1. Ti2HfCN2 (space group No. 156), point defect Zr_Hf, sublattice concentration 1/4: GGA-PBE DOS within ~0.4 eV of EF 0.362 states/eV per atom
2. FePtPd2Ni2 (space group No. 5), (100) slab, 8.7 Å thin film: GGA-PBEsol average nearest-neighbour interatomic distance 2.525 Å, slab thickness d between the centres of the outermost atoms 6.636 Å, shortest interatomic contact 2.465 Å
3. MnCoF4, slab model of the (100) surface, approximately 10 Å in thickness, {110}-oriented in the parent tetragonal frame, hydrogen in place of the outermost fluorine: GGA-PBEsol DOS within ~0.2 eV of EF 0.475 states/eV per atom, electron spin polarization in an energy window around EF -67.56 %, maximum local spin moment 4.152 Bohr magnetons
4. SnSiO4 (space group Cmmm), (010) surface, 12.9 Å film: PBE0@PBE ionisation energy 9.00 eV
5. ZrNiSi2 (space group No. 31), (100) slab, 5.8 Å thin film: GGA-PBEsol workfunction 4.19 eV
6. WSTe (space group No. 156), point defect P_Te (site 1 of 4), sublattice concentration 1/12: PBE+D3(BJ) ΔE_sub -0.02 eV
7. CsMgCl3 (space group P63/mmc): HSE06@PBE theoretical largest gap near EF 6.701 eV, theoretical E_LUMO − E_HOMO 6.701 eV; vs lab value: band gap = 8.5 eV
8. LiZn3 (space group No. 194), point defect Ga_Li, sublattice concentration 1/6: r²SCAN lattice constant a 5.468 Å, lattice parameter c 4.314 Å, mean dopant–neighbour distance over the 12 closest atoms 2.738 Å, relative change in volume per atom 1.254 %
9. titanium mononitride (TiN), (110) slab, 10.4 Å thin film: GGA-PBEsol workfunction 3.22 eV; vs lab value: TiN (Fm-3m): work function = 4.5 eV (approximate value)
10. Zr2TiN3 (space group No. 139), (001) slab, 13.5 Å thin film: GGA-PBEsol theoretical energy gap 0.00 eV
11. In2GaAsSb2 (space group No. 44), (100) slab, 8.9 Å thin film: GGA-PBE theoretical energy gap 0.74 eV
12. iron monoantimonide (FeSb) (space group No. 194), (11-20) slab, 6.0 Å thin film: PET-OMat-S (machine-learned potential) surface energy per unit area 1.12 J m-2
13. ordered Na0.25Li0.75H2N (space group No. 82): GGA-PBEsol lattice constant a 4.971 Å, lattice parameter c 11.51 Å; vs lab value: a = 5.072, c = 11.478 Å (X-ray diffraction)
14. 2H-WTe2 (space group P63/mmc): rev-vdW-DF2 theoretical energy gap 0.78 eV; vs lab value: WTe2 (1T'): band gap = 0.06 eV (monolayer, film, epitaxial, approximate, spin-orbit gap, STS and ARPES)
15. MnBiSbTe4 (space group No. 160), atomically thin sheet, layer number N = 1: PBE+D3(BJ) maximum local spin moment 4.144 Bohr magnetons
16. NbC, (001) film, about 9 Å thick, with In for the outermost Nb: LDA DOS within ~0.2 eV of EF 0.326 states/eV per atom
17. Bi2Te3 (space group R-3m), sheet, 1 layer: MACE-MPA-0+D3(BJ) (machine-learned potential) cleavage energy 0.49 J m-2
18. lonsdaleite (carbon), (0001) slab, H-terminated 12.5 Å slab: GLLB-SC theoretical minimum vertical band gap 5.536 eV; vs lab value: bulk C (diamond, Fd-3m): smallest direct gap = 7.3 eV (298 K)
19. BiSbSTe2 (space group No. 160): PBE+D3(BJ) lattice constant a 4.205 Å, lattice parameter c 28.78 Å, density 6.985 g/cc, average nearest-neighbour interatomic distance 2.940 Å, mean layer spacing 9.592 Å
20. MnS (space group R-3m), Cl substituting for S, 1 in 14: LDA (remark: doubtful) M_tot per cell 0.030 Bohr magnetons, maximum local spin moment 4.313 Bohr magnetons
21. baddeleyite-type NbNO (space group No. 14), (010) slab, 7.5 Å thin film: GGA-PBEsol electron affinity χ 2.27 eV
22. ordered Cd0.5Zn0.5Se (space group No. 115), point defect V_Cd⁰, 32-atom supercell: GGA-PBEsol (remark: doubtful: the moment doesn't fit the electron count, so bands are partly filled on this k-mesh) M_tot per cell 0.888 Bohr magnetons, maximum local spin moment 0.062 Bohr magnetons
23. CdZn4SSe4 (space group Cm), Ga substituting for Zn (site 1 of 4), 1 in 12: GGA-PBEsol (remark: doubtful: the moment doesn't fit the electron count, so bands are partly filled on this k-mesh) M_tot per cell 0.779 Bohr magnetons, maximum local spin moment 0.208 Bohr magnetons
24. HfSnSe4 (space group C2/m), sheet, 1 layer: PBE+D3(BJ) workfunction 5.81 eV